First-principles data

Formula & Symmetry & System & Method & Remark & Highest zone-center phonon frequency [cm⁻¹] & experiment \\
\hline
TaRbSCl$_{4}$ & #5 & - & HSE06+D3 & without LO-TO splitting & 520 & - \\
Mg$_{2}$As$_{2}$O$_{7}$ & #12 & pressure: 15 GPa & DFT-HSE06 & without LO-TO splitting & 1116 & Mg2As2O7 (C2/m) at ambient pressure: highest zone-centre phonon = 1006 cm⁻¹ (powder, highest infrared absorption maximum) \\
AlB2-type NbB2 & P6/mmm & +2.4% shear strain between [11-20] and [0001] & DFT-PBEsol & without LO-TO splitting & 810 & - \\
Cs2KRhCl6 & Fm-3m & - & DFT-r2SCAN & without LO-TO splitting & 320 & - \\